Simulation summary

| compound | space group | functional | remark | result | experimental value |
|---|---|---|---|---|---|
| MnRh3Sb4 | Pmc2_1, No. 26 | r²SCAN+rVV10 | the magnetic order is undecided | largest atomic magnetic moment 3.79 Bohr magnetons; saturation magnetisation μ_0M_s 0.28 T; absolute DOS spin polarization at E_F 10 %; energetic preference for ferromagnetism over the lowest-lying alternative ordering 0.0 meV per magnetic atom | - |
| CoFe2MnPt4 | P4/mmm, No. 123 | r²SCAN | the magnetic order is undecided | largest atomic magnetic moment 3.99 Bohr magnetons; saturation magnetisation μ_0M_s 0.54 T; absolute DOS spin polarization at E_F 67 %; energetic preference for ferromagnetism over the lowest-lying alternative ordering -34 meV per magnetic atom | - |
| PrZn3MnN4 | P21/m | r²SCAN | 4f moments left out | largest atomic magnetic moment 3.17 Bohr magnetons; saturation magnetisation μ_0M_s 0.00 T; absolute DOS spin polarization at E_F 0.00 %; energetic preference for ferromagnetism over the lowest-lying alternative ordering -130 meV per magnetic atom | - |
| Cl2Fe2O7P2 | P-3, No. 147 | r²SCAN | - | largest atomic magnetic moment 3.73 Bohr magnetons; saturation magnetisation μ_0M_s 0.00 T; energetic preference for ferromagnetism over the lowest-lying alternative ordering -9 meV per magnetic atom | - |
| CoMnCr2Te6 | P-31m | r²SCAN | - | largest atomic magnetic moment 4.13 Bohr magnetons; saturation magnetisation μ_0M_s 0.47 T; absolute DOS spin polarization at E_F 64 %; energetic preference for ferromagnetism over the lowest-lying alternative ordering 36 meV per magnetic atom | - |
| Cr2F9O3ScW2 | R32, No. 155 | r²SCAN+U | - | largest atomic magnetic moment 2.32 Bohr magnetons; saturation magnetisation μ_0M_s 0.00 T; energetic preference for ferromagnetism over the lowest-lying alternative ordering -15 meV per magnetic atom | - |
| Ba2Fe2O5 | P1 | r²SCAN | - | largest atomic magnetic moment 3.74 Bohr magnetons; saturation magnetisation μ_0M_s 0.00 T; energetic preference for ferromagnetism over the lowest-lying alternative ordering -305 meV per magnetic atom | BaFeO2.5 (monoclinic vacancy-ordered perovskite, P21/c): ordered moment = 3.8 μB (for Fe, 300 K, neutron powder diffraction) |
| MnCr2VTe4 | P-1 | r²SCAN | the magnetic order is undecided | largest atomic magnetic moment 4.36 Bohr magnetons; saturation magnetisation μ_0M_s 0.00 T; energetic preference for ferromagnetism over the lowest-lying alternative ordering -43 meV per magnetic atom | - |
| Fe7Pt4Ga | Pmmm | r²SCAN | - | largest atomic magnetic moment 3.19 Bohr magnetons; saturation magnetisation μ_0M_s 1.59 T; absolute DOS spin polarization at E_F 64 %; energetic preference for ferromagnetism over the lowest-lying alternative ordering 7 meV per magnetic atom | - |
| DyHfYb | P312, No. 149 | r²SCAN | 4f moments left out; the magnetic order is undecided | largest atomic magnetic moment 0.18 Bohr magnetons; saturation magnetisation μ_0M_s 0.00 T; absolute DOS spin polarization at E_F 0.00 %; energetic preference for ferromagnetism over the lowest-lying alternative ordering -2 meV per magnetic atom | - |
| CaLuCo2C2 | P-4m2 | r²SCAN | - | largest atomic magnetic moment 1.45 Bohr magnetons; saturation magnetisation μ_0M_s 0.00 T; absolute DOS spin polarization at E_F 0.00 %; energetic preference for ferromagnetism over the lowest-lying alternative ordering -59.4 meV per magnetic atom | - |
| KV4O8(PO4)·4H2O | P2/c | r²SCAN+U | - | largest atomic magnetic moment 0.67 Bohr magnetons; saturation magnetisation μ_0M_s 0.00 T; energetic preference for ferromagnetism over the lowest-lying alternative ordering -12 meV per magnetic atom | - |